{"compound": "W3MoSi8", "space_group": "C2/m", "system": "-0.75% uniaxial strain along [100]", "method": "GGA-PBE", "mean density of states in a window of roughly ±0.4 eV centred on EF [states/eV per atom]": 0.126}
{"compound": "Fe₂CoNi₃B₆", "space_group": "Amm2", "system": "(010) plane strained biaxially by -2.25%", "method": "revTPSS", "mean density of states in a window of roughly ±0.4 eV centred on EF [states/eV per atom]": 0.434, "spin polarisation near the Fermi level [%]": -9.31, "maximum atom-resolved spin moment [Bohr magnetons]": 1.216}
{"compound": "Hf₂ZrNbO₈", "space_group": "Pmm2", "system": "-1% uniaxial strain parallel to [100]", "method": "GGA-PBEsol", "remark": "doubtful", "mean density of states in a window of roughly ±0.4 eV centred on EF [states/eV per atom]": 0.257}
{"compound": "VNb₂TaO₈", "space_group": "P2/m", "method": "GGA-PBE", "remark": "doubtful", "mean density of states in a window of roughly ±0.4 eV centred on EF [states/eV per atom]": 0.462}
{"compound": "ordered W₀.₅Mo₀.₅Al₅", "space_group": "P312", "system": "-1% uniaxial strain parallel to [11̄00]", "method": "GGA-PBE", "mean density of states in a window of roughly ±0.4 eV centred on EF [states/eV per atom]": 0.193, "energy difference ΔE with respect to the unstrained lattice [meV/atom]": 1.065, "uniaxial normal stress (compression negative) [GPa]": -2.178}
{"compound": "HfZr₂N₃", "space_group": "P3̄m1", "method": "revTPSS", "mean density of states in a window of roughly ±0.4 eV centred on EF [states/eV per atom]": 0.322}
{"compound": "LaMn₂Ge₂", "space_group": "I4/mmm", "system": "ferromagnetic configuration", "measured": "LaMn2Ge2 (ThCr2Si2-type tetragonal, I4/mmm): ordered moment = 3.13 μB (for Mn, 28 K, powder neutron diffraction)", "method": "r²SCAN", "mean density of states in a window of roughly ±0.4 eV centred on EF [states/eV per atom]": 0.734, "spin polarisation near the Fermi level [%]": -12.19, "maximum atom-resolved spin moment [Bohr magnetons]": 3.351}
{"compound": "Re₂WTiTe₈", "space_group": "Pm", "system": "at 1.5 gigapascals", "method": "DFT-LDA", "mean density of states in a window of roughly ±0.4 eV centred on EF [states/eV per atom]": 0.448}
{"compound": "Mn₉InGa₂", "space_group": "P6̄2m", "method": "GGA-PBEsol", "remark": "doubtful", "mean density of states in a window of roughly ±0.4 eV centred on EF [states/eV per atom]": 1.124, "spin polarisation near the Fermi level [%]": -13.17, "maximum atom-resolved spin moment [Bohr magnetons]": 0.974}
{"compound": "CuV₂S₄", "space_group": "Fd3̄m", "system": "at 6 gigapascals", "method": "vdW-DF-cx", "mean density of states in a window of roughly ±0.4 eV centred on EF [states/eV per atom]": 0.747, "maximum atom-resolved spin moment [Bohr magnetons]": 0.000}
{"compound": "Al₃B₅As₈", "space_group": "Pm", "method": "PBE+D3(BJ)", "mean density of states in a window of roughly ±0.4 eV centred on EF [states/eV per atom]": 0.234}
{"compound": "Si₆C₅Ge", "space_group": "Cm", "method": "GGA-PBEsol", "mean density of states in a window of roughly ±0.4 eV centred on EF [states/eV per atom]": 0.103}